DFT results

## YTa2O5N in Pc, No. 7
HSEsol results
theoretical direct band gap: 4.30 eV
density ρ: 8.41 g/cm^3
signed distance to the hull of all other phases (positive above): 56 meV/atom

## ordered Ga0.5Al1.5O3 in R3, No. 146
HSE06 results
theoretical direct band gap: 6.91 eV
measured: Ga0.5Al1.5O3 (alloy, R-3c): band gap = 7.88 eV (film, XPS energy-loss onset)

## rhombohedral perovskite BiAlO3
HSE06 results
theoretical direct band gap: 4.11 eV

## BaPbTi2O6 in R3m, No. 160
r²SCANh results
theoretical direct band gap: 3.83 eV
theoretical energy gap including spin-orbit interaction: 3.55 eV
density ρ: 7.02 g/cm^3
signed distance to the hull of all other phases (positive above): 9 meV/atom

## CaTi3O7 in C2/c, No. 15
r²SCANh results
theoretical direct band gap: 3.94 eV
density ρ: 4.07 g/cm^3
signed distance to the hull of all other phases (positive above): 29 meV/atom

## alpha-chromic oxide
HSE06 results
theoretical direct band gap: 4.56 eV
measured: Cr2O3 (corundum, R-3c): smallest direct gap = 3.2 eV (film, 300 K, UV-Vis-IR absorption)

## CsSrAsSe4 in P212121
HSE06 results
theoretical direct band gap: 2.26 eV

## Zn3Si4H4Br6 in P-3m1, No. 164
HSE06 results
theoretical direct band gap: 2.22 eV
theoretical energy gap including spin-orbit interaction: 2.09 eV

## GeSiB5 in C2
r²SCAN+rVV10 results
theoretical direct band gap: 2.09 eV

## InS (indium(II) sulfide) in P2/m, No. 10
HSE06 results
theoretical direct band gap: 2.47 eV
theoretical energy gap including spin-orbit interaction: 2.22 eV
measured: InS (orthorhombic, Pnnm): band gap = 2.07 eV (4.2 K); InS (β, orthorhombic): smallest direct gap = 2.58 eV

## K2Ca6Si4O15 in P2/c, No. 13
HSE06 results
theoretical direct band gap: 6.66 eV

## SmAcBe2O5 in C2, No. 5
HSE06 results
remark: 4f levels left out
theoretical direct band gap: 5.84 eV
theoretical energy gap including spin-orbit interaction: 5.80 eV